Simulation summary

| formula | space group | system | functional | remark | result | experimental value |
|---|---|---|---|---|---|---|
| K4AuI2Cl | P2/m | - | mTASK | doubtful | reciprocal of the direction-averaged inverse hole effective mass 2.095 mₑ | - |
| MgTiIrTl | F-43m | - | GGA-PBEsol | - | atomic volume 17 Å3/atom | - |
| rock-salt zinc(II) oxide | #225 | +1% uniaxial deformation along [001] | AM05 | - | atomic volume 10 Å3/atom | unstrained ZnO (P63mc): volume 11.80 Å³/atom (diffraction) |
| Sr4P2ClBr | P2/m | - | PET-OMAD-S+D3(BJ) (machine-learned potential) | - | bulk modulus 37 GPa | - |
| AsB$_{4}$GaP$_{3}$Sb | #1 | - | GGA-PBEsol | - | empirical Vickers hardness estimate 16.09 GPa; v$_{L}$ (polycrystal) 7.678 km/s; transverse elastic wave velocity in the polycrystal 4.812 km/s; θ$_{D}$^el 646.7 K | - |
| Sn5S2Se2Te | R3m | -1.2% biaxial strain in the (10-10) plane | PET-OMat-S (machine-learned potential) | - | atomic volume 28 Å3/atom | - |
| delafossite O$_{2}$PdRh | - | - | HSE06 | - | atomic volume 12 Å3/atom | - |
| LaNi4Sn | Cmmm | - | PET-OMat-S (machine-learned potential) | - | lowest Γ-point phonon frequency excluding acoustic modes (imaginary reported as negative) 88.86 cm⁻¹ | - |